First-principles data

trigonal Ge2Si [No. 156] was studied in PET-OMat-S (machine-learned potential), where its elastic constant C44 equals 44.37 GPa, its Poisson's ratio (Hill average) equals 0.202, its Vickers hardness (empirical estimate) equals 7.505 GPa, its longitudinal speed of sound in a polycrystal equals 5.595 km/s, its transverse speed of sound in a polycrystal equals 3.418 km/s and its elastic Debye temperature equals 397.7 K.
trigonal ordered Ga1.5Al0.5NP [No. 156] was studied in PBEsol, where its volume equals 15.3 Å³ per atom.
cubic Mg4VN4 [No. 215] (+1.2% biaxial strain in the (001) plane) was studied in PBE, where its density of states within about 0.2 eV of the Fermi level equals 0.324 states/eV per atom, its spin polarisation near the Fermi level equals 99.94 % and its largest spin moment on one atom equals 0.834 μB.
CoNi2Cu [P2/m] (-3.6% biaxial strain in the (010) plane) was studied in PBEsol, where its longest distance from Ni to its first shell of neighbours equals 2.519 Å.
Within PBE, AgInS2 [Aem2] (remark: doubtful: it relaxed to a cell whose proportions differ from the given one's by over 8%) is found to have a volume of 25.4 Å³ per atom. In experiments on AgInS2 (R-3m), the volume is 19.76 Å³/atom (diffraction).
Within MACE-MPA-0 (machine-learned potential), orthorhombic WCrGe2Si2 [No. 38] (-2% biaxial strain in the (100) plane) is found to have an energy relative to the unstrained cell of 16.89 meV/atom and a mean in-plane stress, positive in tension of -10.47 GPa.
Within r²SCAN, hexagonal ordered Ta0.5Nb0.5N [No. 187] is found to have a lowest optical phonon at the zone centre (negative if imaginary) of 149.3 cm⁻¹.
monoclinic ordered Ge0.5Si2.5N4 [No. 6] (-1% uniaxial strain along [010]) was studied in GFN1-xTB (tight binding), where its volume equals 11.5 Å³ per atom.